Simulation summary

crystal, symmetry, system, method, volume per atom [A^3/atom], experiment
CaGaLaPb, No. 38, -, PBEsol, 29, -
Ge4MoTaTi4Zr2, No. 107, -, PET-OMAD-S (machine-learned potential), 16, -
GeNi6Zn, No. 187, -, MACE-MPA-0 (machine-learned potential), 11, -
Ba3FeNb2O9, No. 164, -, PET-OMat-S (machine-learned potential), 14, -
Br2Pb2Se, No. 166, -, rev-vdW-DF2, 33, -
Be2Si2PAs3, C2, -, TPSS, 19, -
MoTa, No. 227, -, rev-vdW-DF2, 17, -
C30H10F6N2O4S2, No. 14, at 4 GPa, r²SCAN+D3(BJ), 9, "C30H10F6N2O4S2 (P21/c) at ambient pressure: volume 11.15 Å³/atom (296 K, diffraction)"
AgAl2AuO4, No. 187, -, r²SCAN+D4, 11, -
Mo5N3V, No. 156, -, HSE12s, 11, -
PdSb2Y, No. 129, -, PBEsol+D3(BJ), 22, -
TiVB6, Cm, -, SOGGA, 8, -